Calculated properties

When PdLiK2F6 (I4/mmm, #139) is calculated with r²SCAN, the DOS effective mass md* of the conduction band is 3.1 m0, the effective conduction band density of states (300 K) is 1.4e+20 per cm³, the CB1–CB2 separation within the CBM spin channel is 0.53 eV, the effective mass of holes is 26 m0, the hole DOS effective mass is 18 m0 and the hole effective density of states (Nv) at 300 K is 2e+21 per cm³.

When MgZn2-type Mg2Dy is calculated with r²SCAN, the cell volume per atom is 25.8 A^3/atom. When it is measured, the volume is 25.53 Å³/atom (diffraction).

We ran r²SCAN on Zn2CuMg3Y3 (P-62m, #189) and found that its volume-normalized absorption cross section of a small nanosphere in water (400–700 nm) is 24 μm²/μm³ and its volume-normalized absorption cross section of a small nanosphere in water (700–1350 nm) is 5.4 μm²/μm³.

We ran r²SCAN on ZnPdZr (P6_3/mmc, #194) and found that its spectral extent of optical hyperbolicity is 0.00 eV and its average interband ε₂ between 800 and 2500 nm is 33.

We ran r²SCAN on Au4Al2Sn (R-3m) and found that its compression modulus is 103 GPa.

We ran r²SCAN on CoNi3Cu (R3m) and found that its spectral extent of optical hyperbolicity is 0.00 eV and its average interband ε₂ between 800 and 2500 nm is 38.

When NbTiC2 (P4/mmm, #123) is calculated with r²SCAN, the average Bader charge of Ti is 1.77 e, the average Bader charge of Nb is 1.91 e and the average Bader charge of C is -1.84 e.

When Zn2CoSc3 (P4/mmm, #123) is calculated with r²SCAN, the Sc–Co nearest-neighbor distance is 2.75 Å and the Sc–Zn nearest-neighbor distance is 2.88 Å.

We ran r²SCAN on ordered PdIn0.5Ga0.5 (P6_3/mmc, #194) and found that its volume-normalized absorption cross section of a small nanosphere in water (400–700 nm) is 16 μm²/μm³ and its volume-normalized absorption cross section of a small nanosphere in water (700–1350 nm) is 5.2 μm²/μm³.

We ran r²SCAN on CuRh4Y5 (P4/mmm, #123) and found that its reflection dip wavelength λ_dip is 480 nm and its reflectance R(λ_dip) is 34 %.

We ran r²SCAN+U on Na2Ni3F8 (C2/m) and found that its electron effective mass m* is 18.00 m0.

We ran r²SCAN+rVV10 on Na4KGeAs3 (Pnma, #62) and found that its energy separation between the two highest valence bands is 0.00 eV.

When C3H9N9O2 (P2_1, #4) is calculated with HSE, the calculated lowest direct bandgap is 4.55 eV and the calculated Eg (with SOC) is 4.45 eV.

When Co2Gd2I (P-6m2, #187) is calculated with r²SCAN, the average Bader charge of Gd is 1.43 e, the average Bader charge of Co is -1.00 e and the average Bader charge of I is -0.86 e.

When InIrRhZr (I-4m2, #119) is calculated with r²SCAN (remark: metallic, and in good metals electrons carry most of the heat), the electron thermal conductivity ke at 300 K (WF law) is 67 W/m·K, the Pugh ratio (K/G) is 2.27, the longitudinal wave velocity is 5.05 km s⁻¹, the shear sound velocity is 2.66 km s⁻¹, the mean acoustic wave velocity is 2.98 km s⁻¹, the θD is 345 K and the κL,min is 0.87 W/m·K.

We ran r²SCAN+rVV10 on HfSc2K3Te6 (C2/m, #12) and found that its absolute value of eQV_zz/h at the hafnium nucleus is 277 MHz and its highest pure quadrupole resonance frequency of hafnium is 59.4 MHz.

When Y2K5Si4O13F (P2_1/m, #11) is calculated with r²SCAN, the avg. Bader vol. (K) is 18.9 Å^3, the avg. Bader vol. (Y) is 12.6 Å^3, the avg. Bader vol. (Si) is 2.8 Å^3, the avg. Bader vol. (O) is 17.1 Å^3 and the avg. Bader vol. (F) is 15.3 Å^3.

We ran r²SCAN on CuPtZr2 (P2_1/m, #11) and found that its avg. Bader vol. (Zr) is 14.6 Å^3, its avg. Bader vol. (Pt) is 26.6 Å^3 and its avg. Bader vol. (Cu) is 17.9 Å^3.

When Mo8Sr5Ba3O24 (P222, #16) is calculated with r²SCAN+U, the magnetization M is 0.00 Bohr magnetons per atom.

We ran r²SCAN+U on NiGeTeO6 (P-31c) and found that its number of 5s electrons per tellurium atom in filled states is 0.7, its mean energy of the filled tellurium 5s states measured from the valence band edge is -9.80 eV, its number of 5p electrons per tellurium atom in filled states is 1.2, its mean energy of the filled tellurium 5p states measured from the valence band edge is -5.54 eV, its number of 2p electrons per oxygen atom in filled states is 5.0 and its mean energy of the filled oxygen 2p states measured from the valence band edge is -2.83 eV.

We ran r²SCAN on Ta6Ni16Ge7 (Fm-3m) (remark: metallic, and in good metals electrons carry most of the heat) and found that its Pugh ratio (K/G) is 2.21, its longitudinal wave velocity is 5.62 km s⁻¹, its shear sound velocity is 2.99 km s⁻¹, its mean acoustic wave velocity is 3.34 km s⁻¹, its θD is 428 K and its κL,min is 1.2 W/m·K.

When RbSr2AtO6 (R-3) is calculated with r²SCAN+SOC, the spin splitting of the valence band is 0.00 meV, the valence-band spin-splitting coefficient α is 0.00 eV Å, the conduction band spin-splitting energy is 0.00 meV and the spin-splitting coefficient αCB is 0.00 eV Å.

We ran r²SCAN on NiCo2La2 (C2/m, #12) and found that its plasma energy ħω_p is 1.65 eV, its r.m.s. Fermi speed is 1.83 ×10⁵ m/s, its ρ0λ product is 36.8 ×10⁻¹⁶ Ω m², its smallest intraband plasma frequency is 1.55 eV, its largest principal plasma frequency is 1.81 eV and its resistivity–mean free path product along the best axis is 30.6 ×10⁻¹⁶ Ω m².

We ran HSE on ThMgK2Te4 (P2/m, #10) and found that its calculated VBM–CBM gap is 1.81 eV.

When ScMg2Pt9 (P4/mmm) is calculated with r²SCAN, the reflectivity (450 nm) is 69 %, the reflectivity (550 nm) is 59 %, the reflectivity (633 nm) is 54 % and the reflectivity (650 nm) is 55 %.

When Y8SiBi3Te4 (R-3m, #166) is calculated with r²SCAN+rVV10, the plasma energy ħω_p is 3.82 eV, the r.m.s. Fermi speed is 6.77 ×10⁵ m/s, the ρ0λ product is 23.4 ×10⁻¹⁶ Ω m², the smallest intraband plasma frequency is 3.81 eV, the largest principal plasma frequency is 3.84 eV and the resistivity–mean free path product along the best axis is 23.3 ×10⁻¹⁶ Ω m².

When P2H (C2/m) is calculated with r²SCAN+rVV10, the DOS effective mass md* of the conduction band is 0.82 m0, the effective conduction band density of states (300 K) is 1.9e+19 per cm³, the energy of the next conduction band above the lowest one is 0.34 eV, the effective mass of holes is 0.51 m0, the hole DOS effective mass is 0.58 m0 and the hole effective density of states (Nv) at 300 K is 1.1e+19 per cm³.

When C24H44Cu2O10 (P-1) is calculated with r²SCAN+rVV10, the avg. Bader vol. (Cu) is 9.1 Å^3, the avg. Bader vol. (H) is 7.2 Å^3, the avg. Bader vol. (C) is 8.0 Å^3 and the avg. Bader vol. (O) is 14.6 Å^3.

We ran r²SCAN on Rh5Sr2Si4 (Fmmm, #69) and found that its product of resistivity and electron mean free path along the least favourable axis is 30.8 ×10⁻¹⁶ Ω m².

When Co4CaGe6 (I-42m, #121) is calculated with r²SCAN, the avg. Bader vol. (Ca) is 12.3 Å^3, the avg. Bader vol. (Co) is 12.4 Å^3 and the avg. Bader vol. (Ge) is 17.2 Å^3.

We ran r²SCAN+rVV10 on C12H14Cl4CuF2N2 (P2_1/c, #14) and found that its cell volume per atom is 10.8 A^3/atom.

When MnSb3P6O24 (P1, #1) is calculated with r²SCAN+U, the formation energy is -2.17 eV per atom.